Simulation summary

triclinic Mg2AsP7 in No. 1, -1% equibiaxial strain in (001) by DFT-r2SCAN (remark: without LO-TO splitting) -> ω_max(Γ) 484 cm⁻¹
Li4TeSeS4 in C2/m by DFT-PBEsol (remark: without LO-TO splitting) -> ω_max(Γ) 348 cm⁻¹
trigonal Sn2PbSi in No. 156, at p = 4.5 GPa by DFT-PBEsol (remark: without LO-TO splitting) -> ω_max(Γ) 439 cm⁻¹
wulfenite (lead molybdate), at p = 3 GPa by DFT-PBEsol (remark: without LO-TO splitting) -> ω_max(Γ) 873 cm⁻¹; vs experiment: PbMoO4 (tetragonal wulfenite, I41/a) at ambient pressure: highest zone-centre phonon 876 cm⁻¹ (powder, Raman spectroscopy)
rhombohedral AgSiP in No. 160 by DFT-HSE06 (remark: without LO-TO splitting) -> ω_max(Γ) 529 cm⁻¹
orthorhombic cobalt monosilicide (CoSi) in No. 62, ε = +1% along [010], all other strain components zero by GFN1-xTB (tight binding) (remark: doubtful: it relaxed to a cell whose proportions differ from the given one's by over 8%; without LO-TO splitting) -> ω_max(Γ) 401 cm⁻¹; vs experiment: unstrained CoSi (B20 cubic, P213): highest zone-centre phonon 423.4 cm⁻¹ (single crystal, 40 K, inelastic neutron scattering)
tetragonal yttrium dicarbide, uniaxially strained by +1% along [110] by DFT-HSE06 (remark: without LO-TO splitting) -> ω_max(Γ) 1721 cm⁻¹
orthorhombic In3Ga2N5 in No. 44 by PET-MAD-S 1.6 (machine-learned potential) (remark: without LO-TO splitting) -> ω_max(Γ) 661 cm⁻¹